{"formula": "Y3AlF12", "sg": "Im-3m, No. 229", "xc": "r²SCAN", "electron band mass [m0]": 0.63}
{"formula": "AuScO2(10-10) surface", "sg": "P63/mmc, No. 194", "case": "11.2 Å film", "xc": "PBEsol", "IP [eV]": 5.20}
{"formula": "Hf3VN4", "sg": "Cmmm, No. 65", "case": "nitrogen-site boron (next to 5 Hf and 1 V), 1 in 16", "xc": "PBEsol", "spin polarization around the Fermi energy [%]": 4.28}
{"formula": "zinc selenide (ZnSe)", "lab value": "volume 22.55 Å³/atom (diffraction)", "xc": "Stillinger-Weber (force field)", "mean atomic volume [Å^3/atom]": 22.8}